DFT results

[revPBE+D3] Ba2EuSbO6 [Fm-3m]: volume = 15.6 Å³/atom [measured: volume 15.29 Å³/atom (diffraction)]
[PBE] SrCu2O2 [I41/amd]: volume = 15.2 Å³/atom
[PBEsol] zinc-blende ZnS: volume = 19.2 Å³/atom [measured: volume 19.09 Å³/atom (diffraction)]
[vdW-DF3-opt2] Heusler alloy Ru2TiGe: volume = 13.8 Å³/atom
[PET-MAD (a learned potential that was trained on r2SCAN), at its own relaxed structure and not DFT's] YCu [Pm-3m]: volume = 20.8 Å³/atom
[r2SCAN-L] silver gallium telluride (AgGaTe2) [I-42d]: volume = 31.1 Å³/atom [measured: volume 29.51 Å³/atom (diffraction)]
[B3LYP] LaAgSb2 [P4/nmm]: volume = 28.2 Å³/atom
[SCAN] CaZn2 [Imma]: volume = 20.2 Å³/atom
[r²SCAN] MnPd [Pm-3m]: volume = 14.7 Å³/atom [measured: volume 15.63 Å³/atom (diffraction)]
[vdW-DF2] cubic Laves phase MgCu2: volume = 15.6 Å³/atom [measured: volume 14.42 Å³/atom (diffraction)]
[LDA] monoclinic zinc diarsenide: volume = 22.2 Å³/atom [measured: volume 23.29 Å³/atom (diffraction)]
[r2SCANh] Mg2Cu [Fddd]: volume = 17.8 Å³/atom [measured: volume 18.22 Å³/atom (diffraction)]
[BEEF-vdW] rhombohedral LAO: volume = 11.2 Å³/atom [measured: volume 11.05 Å³/atom (diffraction)]
[AM05] tetragonal lanthanum oxychloride: volume = 19.1 Å³/atom [measured: volume 19.47 Å³/atom (293 K, diffraction)]
[r2SCANh] tetragonal scheelite BVO: volume = 12.6 Å³/atom [measured: BiVO4 (Pbcn): volume 13.46 Å³/atom (diffraction)]
[revPBE] chalcopyrite CuGaTe2 [I-42d]: volume = 29.0 Å³/atom